Q: What does PBEsol give for tetragonal CaCoSi (100) (space group P4/nmm) (17.4 Å thick film)?
A: The calculated band gap is 0.00 eV.

Task: estimate the PBEsol result for monoclinic BaBi4CaSr2Zn2 (space group Cm).
Answer: calculated band gap 0.00 eV

Task: estimate the HSE06 result for Cd5Hg7S12 (space group Pm).
Answer: calculated band gap 1.11 eV

Task: estimate the LDA result for the (11-20) surface of CaZnPH (space group R-3m) (4.0 Å film).
Answer: calculated band gap 1.88 eV

Task: estimate the HSE06 result for the (101) surface plane of anatase (O2Ti) (10.5 Å thick film).
Answer: calculated band gap 4.16 eV
As measured, bulk O2Ti (anatase, I41/amd) has a band gap of 3.28 eV (commercial powder, 9 m2/g).

Task: estimate the HSE06 result for orthorhombic RuZr (space group Cmcm).
Answer: calculated band gap 0.00 eV

Q: What does r2SCAN+SOC give for monoclinic Ga2IrSc (001) (space group P2_1/m) (14.4 Å thick film)?
A: The calculated band gap is 0.00 eV.

Q: What does PBEsol give for hexagonal CuNi (10-10) (space group P6_3/mmc) (6.4 Å thick film)?
A: The calculated band gap is 0.00 eV.

Q: What does HSE06 give for rhombohedral Ca2Ga2LaZn2 (11-20) (space group R-3m) (11.1 Å thick film)?
A: The calculated band gap is 0.00 eV.

Q: What does HISS give for tetragonal BaPd2SbSn (100) (space group P4/nmm) (9.3 Å thick film)?
A: The calculated band gap is 0.00 eV.

Q: What does r2SCAN+SOC give for hexagonal CN3Ta4 (11-20) (space group P-6m2) (4.4 Å thick film)?
A: The calculated band gap is 0.00 eV.

Q: What does r2SCAN+SOC give for hexagonal SnTiZr (space group P-62m)?
A: The calculated band gap is 0.00 eV.

Task: estimate the BLYP result for cubic Cl6Fr2Ta (111) (space group Fm-3m) (18.0 Å thick film).
Answer: calculated band gap 0.00 eV

Q: What does HSE12 give for orthorhombic CsI3Yb (space group Pnma) (remark: 4f levels left out)?
A: The calculated band gap is 5.23 eV.

Q: What does HSEsol give for Ta (space group Im-3m)?
A: The calculated band gap is 0.00 eV.
In experiments on it, the band gap is 0 eV (a metal, no gap).

Task: estimate the HSE06 result for tetragonal CuLi2Sn2 (101) (space group I4_1/amd) (8.6 Å thick film).
Answer: calculated band gap 0.00 eV

Task: estimate the HSE06+D3 result for In2S3 (space group Cmc21).
Answer: calculated band gap 2.38 eV
As measured, In2S3 (β, I41/amd) has a band gap of 2.0 eV.

Task: estimate the r2SCAN+rVV10 result for trigonal CdPb2Te3 (space group P-3m1).
Answer: calculated band gap 0.28 eV

Q: What does HSE06 give for hexagonal Ge2Ni3Pd3Si (10-10) (space group P-62m) (5.4 Å thick film)?
A: The calculated band gap is 0.00 eV.

Task: estimate the HSE12s result for monoclinic BaInO5Ta (110) (space group C2/c) (11.0 Å thick film).
Answer: calculated band gap 4.46 eV

Task: estimate the HSE12+SOC result for the (0001) surface of W3Te4 (space group R-3) (7.8 Å film).
Answer: calculated band gap 0.35 eV

Task: estimate the HSE06 result for the (11-20) surface of TiVC2 (space group P63/mmc) (6.0 Å film).
Answer: calculated band gap 0.00 eV

Q: What does LDA give for monoclinic CdO3Sn (010) (space group P2_1/m) (9.8 Å thick film)?
A: The calculated band gap is 0.72 eV.
Measurements on bulk CdO3Sn (Pnma) find an optical gap of 3.0 eV (at an unstated temperature).

Q: What does SCAN give for VWBC (space group Pm)?
A: The calculated band gap is 0.00 eV.

Task: estimate the HSE06 result for rhombohedral FeNi6 (space group R-3).
Answer: calculated band gap 0.00 eV

Q: What does HSE06 give for the (100) surface of V5Sn (space group Cmmm) (6.5 Å film)?
A: The calculated band gap is 0.00 eV.

Q: What does HSE06 give for orthorhombic AsBa2PPt4 (space group F222)?
A: The calculated band gap is 0.00 eV.

Q: What does PBEsol+DMFT give for orthorhombic MoO3Y (001) (space group Pnma) (10.4 Å thick film) (remark: not the ground state)?
A: The calculated band gap is 1.12 eV.

Q: What does vdW-DF-cx give for trigonal Ca2Cu3 (11-20) (space group P-3m1) (8.2 Å thick film)?
A: The calculated band gap is 0.00 eV.

Task: estimate the PBEsol+DMFT result for cubic CoFeTaTi (space group F-43m).
Answer: calculated band gap 0.00 eV

Task: estimate the BLYP+D3 result for monoclinic Ag2Ba2Sn (010) (space group C2/c) (9.4 Å thick film).
Answer: calculated band gap 0.00 eV

Task: estimate the M05 result for tetragonal Br5Cs2GeI (space group I4mm).
Answer: calculated band gap 2.36 eV